{"compound": "Ba2PbHfO6", "space_group": "P4/mmm, #123", "method": "GGA-PBE", "average volume per atom [Å3/atom]": 15.6}
{"compound": "Pb2ZrTiO6", "space_group": "Amm2", "method": "LDA", "average volume per atom [Å3/atom]": 13.1}
{"compound": "ordered CaMg0.5Zn1.5O3", "space_group": "R3, #146", "system": "-1% biaxial strain in the (0001) plane", "method": "PBE+D3(BJ)", "me* [m0]": 0.26}
{"compound": "monoclinic sodium hexafluoroscandate", "system": "-2% biaxial strain in the (001) plane", "method": "PET-OMat-S (machine-learned potential)", "average volume per atom [Å3/atom]": 13.4, "measured": "unstrained Na3ScF6 (P21/c): volume 13.20 Å³/atom (diffraction)"}
{"compound": "NiCuAl", "space_group": "P3m1, #156", "method": "PET-OMat-S (machine-learned potential)", "Hill shear modulus [GPa]": 52.02, "modulus of elasticity (Hill average) [GPa]": 138.1, "C11 [GPa]": 199.9, "C12 [GPa]": 98.10, "C13 [GPa]": 84.05, "C33 [GPa]": 279.2}
{"compound": "Mg6SSe4Te", "space_group": "P3m1", "method": "GGA-PBEsol", "calculated minimum vertical band gap [eV]": 1.318}
{"compound": "W2MoO9", "space_group": "Cmmm, #65", "system": "-1% biaxial strain in the (001) plane", "method": "GGA-PBEsol", "average volume per atom [Å3/atom]": 14.7}
{"compound": "TiNb3C2N2", "space_group": "R3m", "system": "+1.5% uniaxial strain along [11-20]", "method": "GGA-PBEsol", "electronic DOS in a window of about ±0.2 eV centered on the Fermi energy [states/eV per atom]": 0.321, "strain energy Es [meV/atom]": 3.244, "axial stress under uniaxial loading (tensile positive) [GPa]": 6.783}
{"compound": "ZrPtSe4", "space_group": "P2/m, #10", "system": "+3.38% shear strain between [001] and [010]", "method": "SevenNet-0+D3(BJ) (machine-learned potential)", "remark": "without LO-TO splitting", "maximum zone-center phonon frequency (no LO-TO splitting) [cm^-1]": 206}
{"compound": "spinel nickel cobalt sulfide", "system": "-3.6% biaxial strain in the (110) plane, other dimensions held", "method": "GGA-PBEsol", "calculated E_gap [eV]": 0.00, "measured": "unstrained NiCo2S4 (spinel, Fd-3m): band gap 0 eV (metallic, no gap)"}
{"compound": "AgZr2", "space_group": "Cmcm, #63", "method": "EAM (force field)", "remark": "doubtful: it relaxed to a cell whose proportions differ from the given one's by over 8%", "energy relative to the I4/mmm ordering [meV/atom]": -0.324}
{"compound": "CdZn6Se3Te4", "space_group": "R3m", "system": "+2% biaxial strain in the (0001) plane", "method": "r²SCAN", "average volume per atom [Å3/atom]": 27.6}